PET-OMAD-S (machine-learned potential) gives ordered Zr0.5Ti0.5AgSi2 (#99) (remark: without LO-TO splitting) an ω_max(Γ) of 332 cm⁻¹.
HSE06 predicts that CuGaIrPd (#216) (remark: without LO-TO splitting) has an ω_max(Γ) of 216 cm⁻¹.
PBEsol gives CoMo3 (Immm) (+0.5% uniaxial strain along [001]) (remark: without LO-TO splitting) an ω_max(Γ) of 266 cm⁻¹.
PET-OMAD-S (machine-learned potential) predicts that ordered Na0.5Li0.5NbS2 (#164) (remark: without LO-TO splitting) has an ω_max(Γ) of 399 cm⁻¹.
r2SCAN+D3(BJ)-ATM gives ScGa4N5 (I4/m) (remark: without LO-TO splitting) an ω_max(Γ) of 664 cm⁻¹.
HSE06 predicts that Cu2InGaS4 (I-4) (+1.5% uniaxial strain along [110]) (remark: without LO-TO splitting) has an ω_max(Γ) of 342 cm⁻¹.
PET-OMat-S (machine-learned potential) predicts that Os2P2Y (#139) (remark: without LO-TO splitting) has an ω_max(Γ) of 435 cm⁻¹.
HSE06 predicts that AlBNP (#25) (biaxial ε∥ = -1%, (010) plane) (remark: without LO-TO splitting) has an ω_max(Γ) of 848 cm⁻¹.
HSE06+D3 predicts that SeOF2 (selenium oxydifluoride) (#11) (pressure: 2 GPa) (remark: without LO-TO splitting) has an ω_max(Γ) of 1050 cm⁻¹.
HSE06 predicts that Ni2SnZr2 (#65) (remark: without LO-TO splitting) has an ω_max(Γ) of 250 cm⁻¹.
PBEsol predicts that AlGa2P3 (#186) (remark: without LO-TO splitting) has an ω_max(Γ) of 460 cm⁻¹.
PBEsol predicts that Ag3Pt (#221) (-1% strain applied along the [001] axis) (remark: without LO-TO splitting) has an ω_max(Γ) of 190 cm⁻¹.
SevenNet-l3i5+D3(BJ) (machine-learned potential) gives SiSe2 (silicon(IV) selenide) (#72) (pressure: 2 GPa) (remark: without LO-TO splitting) an ω_max(Γ) of 507 cm⁻¹. As measured, SiSe2 (bulk chain structure of edge-sharing tetrahedra, Ibam) at ambient pressure has a highest zone-centre phonon of 515 cm⁻¹ (Raman).
PET-OMAD-S (machine-learned potential) gives BiPO4 (bismuth(III) phosphate) (#88) (remark: without LO-TO splitting) an ω_max(Γ) of 930 cm⁻¹. As measured, BiPO4 (P21/c) has a highest zone-centre phonon of 1076 cm⁻¹ (FTIR of powder).
EAM (force field) gives TiAu5 (Cmmm) (remark: without LO-TO splitting) an ω_max(Γ) of 189 cm⁻¹.
LDA predicts that TaSe2 (R-3m) (remark: without LO-TO splitting) has an ω_max(Γ) of 273 cm⁻¹.
HSE06 gives CsAuCdTe2 (Cmme) (remark: without LO-TO splitting) an ω_max(Γ) of 191 cm⁻¹.
PBEsol predicts that CdCl4Cu2 (#111) (in the Cu2ZnCl4 lattice) (remark: without LO-TO splitting) has an ω_max(Γ) of 292 cm⁻¹.
r2SCAN predicts that Nb2Pd3 (#71) (+1.5% strain applied along the [010] axis) (remark: without LO-TO splitting) has an ω_max(Γ) of 204 cm⁻¹.
PBEsol gives CuInTi2 (#123) (remark: without LO-TO splitting) an ω_max(Γ) of 293 cm⁻¹.
PET-OMat-S (machine-learned potential) gives CN2Ru3 (#38) (remark: without LO-TO splitting) an ω_max(Γ) of 681 cm⁻¹.
PBEsol predicts that NiV5 (#65) (remark: without LO-TO splitting) has an ω_max(Γ) of 306 cm⁻¹.
r2SCAN predicts that ordered CdS0.25Se0.75 (#160) (biaxial ε∥ = +1%, (0001) plane) (remark: without LO-TO splitting) has an ω_max(Γ) of 271 cm⁻¹.
PET-OMat-S (machine-learned potential) gives As2BiY3 (#164) (biaxial ε∥ = -1.6%, (0001) plane) (remark: without LO-TO splitting) an ω_max(Γ) of 193 cm⁻¹.